Computed values

Crystal & Space group & System & Functional & Remark & Result & expt. \\
\hline
zb-AlN:Y with Y on 8.33% of cation sites & - & cell and ions relaxed to zero stress, single Al44Y4N48 SQS cell & DFT (PBEsol) & not checked against measurements & unit-cell dimension a 4.446 Å & - \\
Lu3Ru2Ge3 & Cmcm & lattice parameters a < b < c & DFT (r2SCAN) & - & length of lattice vector a 4.202 Å; unit cell dimension b 10.576 Å; c 13.638 Å & a = 4.205, b = 10.561, c = 13.639 Å (single crystal, single-crystal X-ray diffraction, on the paper's own axes) \\
polar orthorhombic (Pca21) Hf0.5Zr0.5O2 with uncompensated vacancies on 1.56% of the O sites & - & (001) film at 0% biaxial strain, one quasi-random Hf16Zr16O63 cell & DFT (LDA) & not checked against measurements & unit-cell dimension a 5.197 Å; cell length b 4.997 Å; lattice parameter c 5.004 Å & - \\
Hf0.5Zr0.5O2:(Nb,N) in the polar Pca2₁ phase, 12.5% cation-site Nb and 6.25% anion-site N & - & cell and ions relaxed to zero stress, single Hf14Zr14Nb4O60N4 SQS cell & DFT (LDA) & not checked against measurements & unit-cell dimension a 5.186 Å; cell length b 4.976 Å; lattice parameter c 5.007 Å & - \\
rs-AlN with 12.5 cation% Ca and 12.5 cation% Zr & - & cell and ions relaxed to zero stress, single Al36Ca6Zr6N48 SQS cell & DFT (PBEsol) & not checked against measurements & unit-cell dimension a 4.248 Å & - \\
LaRh2Si2 & I4/mmm & - & DFT (r2SCAN) & - & length of lattice vector a 4.123 Å; c 10.361 Å & - \\
polar orthorhombic (Pca21) HfO2 with Y on 3.12% of the cation sites, Sc on 3.12% of the cation sites and compensating vacancies on 1.56% of the O sites & - & stress-free, one quasi-random Hf30YScO63 cell & DFT (r2SCAN) & not checked against measurements & unit-cell dimension a 5.250 Å; cell length b 5.040 Å; lattice parameter c 5.081 Å & - \\
Pca2₁ ZrO2 with 3.12% Sr on cation sites, compensated by vacancies on 1.56% of O sites & - & (001)-oriented film at +2% biaxial strain, single Zr31SrO63 special quasirandom structure & DFT (PBEsol) & not checked against measurements & unit-cell dimension a 5.372 Å; cell length b 5.157 Å; lattice parameter c 5.033 Å & - \\
Sr-site-substituted SrTiO3 in the perovskite structure (4 Ca per 8 f.u.) & - & one quasi-random cell, (001) film clamped to the lattice of LaNiO3, space group Pm, pseudocubic axes a ≤ b & DFT (LDA) & not checked against measurements; for one orientation of the dopants & length of lattice vector a 3.759 Å; unit-cell dimension b 3.759 Å; c 3.874 Å; cell volume per formula unit 54.74 Å3 & - \\
Ti-doped polar orthorhombic Hf0.5Zr0.5O2 (Pca2₁) with Ti on 6.25% of cation sites & - & (001)-oriented film at +2% biaxial strain, single Hf15Zr15Ti2O64 special quasirandom structure & r2SCAN+rVV10 & not checked against measurements & unit-cell dimension a 5.348 Å; cell length b 5.119 Å; lattice parameter c 5.002 Å & - \\
Al,Ga-codoped polar orthorhombic (Pca2_1) ZrO2 with Al on 6.25% and Ga on 6.25% of the cation sites and compensating vacancies on 3.12% of the O sites & - & cell and ions relaxed to zero stress, single Zr28Al2Ga2O62 SQS cell & hybrid DFT (HSE06) & not checked against measurements; the polar phase is strongly distorted & unit-cell dimension a 5.269 Å; cell length b 5.030 Å; lattice parameter c 5.068 Å & - \\
rock-salt MgO with 2 Be for Mg in 16 formula units & - & one quasi-random cell, (111) film at 0% biaxial strain, space group Cm, pseudocubic axes a ≤ b ≤ c & DFT (PBEsol) & not checked against measurements & length of lattice vector a 4.185 Å; unit-cell dimension b 4.185 Å; c 4.199 Å; cell volume per formula unit 18.38 Å3; largest cell-angle deviation Δθ_max from 90° 0.6 degrees & - \\